Mg2CoNb2O8 (space group C2/c) | Boltzmann equation in the hybrid HSE06 (remark: without scattering by spins) | ratio of the best direction's lattice thermal conductivity to the worst's at 300 K by the Boltzmann equation in HSE06: 1.46 | lattice thermal conductivity in its worst direction at 300 K by the Boltzmann equation in HSE06: 3.94 W/(m K) | mean lattice thermal conductivity at 300 K by the Boltzmann equation in HSE06: 4.66 W/(m K) | mean lattice thermal conductivity in HSE06 at 300 K in grains of 50 nm: 3.1 W/(m K)
Ti2YO5 (space group Pmn2_1, #31) | Boltzmann equation in the hybrid HSE06 (remark: without scattering by spins, k-mesh untested) | ratio of the best direction's lattice thermal conductivity to the worst's at 300 K by the Boltzmann equation in HSE06: 1.62 | lattice thermal conductivity in its worst direction at 300 K by the Boltzmann equation in HSE06: 3.97 W/(m K) | mean lattice thermal conductivity at 300 K by the Boltzmann equation in HSE06: 4.91 W/(m K) | mean lattice thermal conductivity in HSE06 at 300 K in grains of 50 nm: 3.6 W/(m K)
Ba2Cu7As6O24 (space group P-1, #2) | Boltzmann equation in the hybrid HSE06 (remark: without scattering by spins) | ratio of the best direction's lattice thermal conductivity to the worst's at 300 K by the Boltzmann equation in HSE06: 1.57 | lattice thermal conductivity in its worst direction at 300 K by the Boltzmann equation in HSE06: 1.35 W/(m K) | mean lattice thermal conductivity in HSE06 at 300 K: 1.76 W/(m K)
CuSc5Se4 (space group I4/m) | Boltzmann equation in the hybrid HSE06 (remark: without scattering by electrons; metallic, and in good metals electrons carry most of the heat; the lattice part leaves out scattering by electrons, so may be too high) | ratio of the best direction's lattice thermal conductivity to the worst's at 300 K by the Boltzmann equation in HSE06: 1.33 | lattice thermal conductivity in its worst direction at 300 K by the Boltzmann equation in HSE06: 13.29 W/(m K) | mean lattice thermal conductivity at 300 K by the Boltzmann equation in HSE06: 14.76 W/(m K) | mean lattice thermal conductivity in HSE06 at 300 K in grains of 20 nm: 6.55 W/(m K)
CrInTeO6 (space group P-31c, #163) | Boltzmann equation in the hybrid HSE06 (remark: without scattering by spins) | ratio of the best direction's lattice thermal conductivity to the worst's at 300 K by the Boltzmann equation in HSE06: 1.33 | lattice thermal conductivity in its worst direction at 300 K by the Boltzmann equation in HSE06: 13.70 W/(m K) | mean lattice thermal conductivity in HSE06 at 300 K: 16.74 W/(m K)
V4Ti2O9 (space group P-3c1, #165) | Boltzmann equation in the hybrid HSE06 (remark: without scattering by spins) | ratio of the best direction's lattice thermal conductivity to the worst's at 300 K by the Boltzmann equation in HSE06: 1.17 | lattice thermal conductivity in its worst direction at 300 K by the Boltzmann equation in HSE06: 11.04 W/(m K) | mean lattice thermal conductivity in HSE06 at 300 K: 12.32 W/(m K)
AlFeCa2PO3 (space group P4/nmm, #129) | Boltzmann equation in the hybrid HSE06 (remark: without scattering by spins) | ratio of the best direction's lattice thermal conductivity to the worst's at 300 K by the Boltzmann equation in HSE06: 2.06 | lattice thermal conductivity in its worst direction at 300 K by the Boltzmann equation in HSE06: 4.00 W/(m K) | mean lattice thermal conductivity in HSE06 at 300 K: 6.83 W/(m K)
murdochite-type MnNi6O8 (space group Fm-3m, #225) | Boltzmann equation in the hybrid HSE06 (remark: without scattering by spins) | ratio of the best direction's lattice thermal conductivity to the worst's at 300 K by the Boltzmann equation in HSE06: 1.00 | lattice thermal conductivity in its worst direction at 300 K by the Boltzmann equation in HSE06: 14.75 W/(m K) | mean lattice thermal conductivity in HSE06 at 300 K: 14.8 W/(m K)
InZnAsSe (space group R3m, #160) | Boltzmann equation in the hybrid HSE06 | ratio of the best direction's lattice thermal conductivity to the worst's at 300 K by the Boltzmann equation in HSE06: 1.04 | lattice thermal conductivity in its worst direction at 300 K by the Boltzmann equation in HSE06: 9.38 W/(m K) | mean width of the phonons, as a share of their frequency, in HSE06 at 300 K: 1.6 % | mean lattice thermal conductivity at 300 K by the Boltzmann equation in HSE06: 9.52 W/(m K)
Sc3AsTe3 (space group P2_1/m, #11) | Boltzmann equation in the hybrid HSE06 (remark: without scattering by electrons) | ratio of the best direction's lattice thermal conductivity to the worst's at 300 K by the Boltzmann equation in HSE06: 2.04 | lattice thermal conductivity in its worst direction at 300 K by the Boltzmann equation in HSE06: 2.63 W/(m K) | mean lattice thermal conductivity in HSE06 at 300 K: 3.66 W/(m K)
CrAl3Mg2S8 (space group R-3m, #166) | Boltzmann equation in the hybrid HSE06 (remark: without scattering by spins) | ratio of the best direction's lattice thermal conductivity to the worst's at 300 K by the Boltzmann equation in HSE06: 1.19 | lattice thermal conductivity in its worst direction at 300 K by the Boltzmann equation in HSE06: 12.13 W/(m K) | mean lattice thermal conductivity in HSE06 at 300 K: 12.9 W/(m K)
RbVH2P2O6 (space group Cmc2_1, #36) | Boltzmann equation in the hybrid HSE06 (remark: without scattering by spins) | ratio of the best direction's lattice thermal conductivity to the worst's at 300 K by the Boltzmann equation in HSE06: 2.98 | lattice thermal conductivity in its worst direction at 300 K by the Boltzmann equation in HSE06: 0.90 W/(m K) | mean lattice thermal conductivity in HSE06 at 300 K: 2.05 W/(m K)
alpha-vanadium(IV) oxide sulfate | Boltzmann equation in the hybrid HSE06+D3 (remark: without scattering by spins) | ratio of the best direction's lattice thermal conductivity to the worst's at 300 K by the Boltzmann equation in HSE06: 3.52 | lattice thermal conductivity in its worst direction at 300 K by the Boltzmann equation in HSE06: 4.29 W/(m K) | mean lattice thermal conductivity at 300 K by the Boltzmann equation in HSE06: 11.50 W/(m K) | mean lattice thermal conductivity in HSE06 at 300 K in grains of 50 nm: 7.4 W/(m K)
BiGa2P (space group I-42d, #122) | Boltzmann equation in the hybrid HSE06 (remark: k-mesh untested) | ratio of the best direction's lattice thermal conductivity to the worst's at 300 K by the Boltzmann equation in HSE06: 1.23 | lattice thermal conductivity in its worst direction at 300 K by the Boltzmann equation in HSE06: 10.52 W/(m K) | mean lattice thermal conductivity at 300 K by the Boltzmann equation in HSE06: 12.17 W/(m K) | mean lattice thermal conductivity in HSE06 at 300 K in grains of 20 nm: 2.06 W/(m K)
ScInTe2 (space group R-3m) | Boltzmann equation in the hybrid HSE06 (remark: without scattering by electrons) | ratio of the best direction's lattice thermal conductivity to the worst's at 300 K by the Boltzmann equation in HSE06: 1.59 | lattice thermal conductivity in its worst direction at 300 K by the Boltzmann equation in HSE06: 0.74 W/(m K) | mean lattice thermal conductivity at 300 K by the Boltzmann equation in HSE06: 1.03 W/(m K)
Nb2Mn2Zn2O9 (space group P-3c1, #165) | Boltzmann equation in the hybrid HSE06 (remark: without scattering by spins) | ratio of the best direction's lattice thermal conductivity to the worst's at 300 K by the Boltzmann equation in HSE06: 1.17 | lattice thermal conductivity in its worst direction at 300 K by the Boltzmann equation in HSE06: 2.00 W/(m K) | mean lattice thermal conductivity at 300 K by the Boltzmann equation in HSE06: 2.12 W/(m K) | mean lattice thermal conductivity in HSE06 at 300 K in grains of 50 nm: 1.8 W/(m K)
iron orthosilicate olivine | Boltzmann equation in the hybrid HSE06 (remark: without scattering by spins, k-mesh untested) | ratio of the best direction's lattice thermal conductivity to the worst's at 300 K by the Boltzmann equation in HSE06: 2.47 | lattice thermal conductivity in its worst direction at 300 K by the Boltzmann equation in HSE06: 2.01 W/(m K) | mean lattice thermal conductivity at 300 K by the Boltzmann equation in HSE06: 3.80 W/(m K) | mean lattice thermal conductivity in HSE06 at 300 K in grains of 20 nm: 2.37 W/(m K) [experiment: thermal conductivity = 3 W/(m K) (polycrystal, 94% dense, 295 K, quoted from Takeda et al.)]
Zn4OTe3 (space group P-43m) | Boltzmann equation in the hybrid HSE06 | ratio of the best direction's lattice thermal conductivity to the worst's at 300 K by the Boltzmann equation in HSE06: 1.00 | lattice thermal conductivity in its worst direction at 300 K by the Boltzmann equation in HSE06: 3.06 W/(m K) | mean width of the phonons, as a share of their frequency, in HSE06 at 300 K: 2.7 % | mean lattice thermal conductivity at 300 K by the Boltzmann equation in HSE06: 3.06 W/(m K)
double perovskite TiZnGd2O6 | Boltzmann equation in the hybrid HSE06 (remark: without scattering by spins) | ratio of the best direction's lattice thermal conductivity to the worst's at 300 K by the Boltzmann equation in HSE06: 1.17 | lattice thermal conductivity in its worst direction at 300 K by the Boltzmann equation in HSE06: 3.08 W/(m K) | mean lattice thermal conductivity in HSE06 at 300 K: 3.35 W/(m K)
Gd3InO6 (space group R-3) | Boltzmann equation in the hybrid HSE06 (remark: without scattering by spins) | ratio of the best direction's lattice thermal conductivity to the worst's at 300 K by the Boltzmann equation in HSE06: 1.12 | lattice thermal conductivity in its worst direction at 300 K by the Boltzmann equation in HSE06: 9.40 W/(m K) | mean lattice thermal conductivity in HSE06 at 300 K: 10.19 W/(m K)
nickel orthosilicate spinel | Boltzmann equation in the hybrid HSE06 (remark: without scattering by spins) | ratio of the best direction's lattice thermal conductivity to the worst's at 300 K by the Boltzmann equation in HSE06: 1.00 | lattice thermal conductivity in HSE06 at 300 K in the worst direction: 26.1 W/(m K) | mean lattice thermal conductivity at 300 K by the Boltzmann equation in HSE06: 26.12 W/(m K)